Li2SiWO6 in #146
functional: PET-OMat-S (machine-learned potential)
volume: 10.2 A^3/atom

ordered InAs0.25Sb0.75 in #25
functional: PBEsol
volume: 33.0 A^3/atom

BaCa2ZnSnSiO8 in P3
functional: r2SCAN
volume: 13.6 A^3/atom

In2Ga3P4As in Cm, at 2 GPa
functional: HSE06
volume: 22.2 A^3/atom

ZrTiGe in #189, 5 GPa
functional: vdW-DF2
volume: 19.1 A^3/atom

NaFeAlH6 in #149
functional: HSE06
volume: 9.0 A^3/atom

Cu2CdGeS4 in #1
functional: r2SCAN
volume: 19.8 A^3/atom
experimental value: Cu2CdGeS4 (Pmn21): volume 19.85 Å³/atom (diffraction)

Bi2InS4I in C2/m, -3% biaxial strain in the (001) plane
functional: PBEsol
volume: 25.7 A^3/atom

CoAgAl2 in #225
functional: PBEsol
volume: 13.5 A^3/atom

LiAlO2 in #122, I-42d ordering
functional: rigid-ion Morse (force field)
volume: 9.8 A^3/atom
experimental value: LiAlO2 (P41212): volume 10.52 Å³/atom (diffraction)

Co7Pt in P-6m2
functional: r2SCAN
volume: 11.4 A^3/atom

Sr2Ca2Sb2Se in #139
functional: PBEsol
volume: 33.8 A^3/atom

Ta3V7FeAl in #156
functional: r2SCAN
volume: 14.4 A^3/atom

LiMgCu12Al2 in #44, ε_biax = -0.8% in the (010) plane
functional: PET-OMat-S (machine-learned potential)
volume: 12.3 A^3/atom

Cd2Mg4S5Se in #156
functional: PBEsol
volume: 23.8 A^3/atom

BaMgAsO4F in #15
functional: HSE06
volume: 14.2 A^3/atom

PdCo3GeSi3 in #146, 5 GPa
functional: PBEsol
volume: 11.5 A^3/atom

ZrGe in F-43m
functional: r2SCAN
volume: 28.7 A^3/atom

Mg2Ni2Si3 in C2/m
functional: PBEsol
volume: 13.9 A^3/atom

CrAs2 in Pnn2, at 7.5 GPa
functional: N12
volume: 15.1 A^3/atom

C4H12Br6O4Ta2 in P-1, at 1 GPa
functional: r²SCAN+D3(BJ)
volume: 13.7 A^3/atom
experimental value: C4H12Br6O4Ta2 (P-1) at ambient pressure: volume 14.38 Å³/atom (100 K, diffraction)

HfPd6Ag in #65, Cmmm ordering
functional: r2SCAN
volume: 15.7 A^3/atom

AuZnGa2 in Cmcm
functional: HSE06
volume: 17.7 A^3/atom

Ti2W2Co2NiPt in #65, ε_biax = -0.5% in the (001) plane
functional: r2SCAN
volume: 13.4 A^3/atom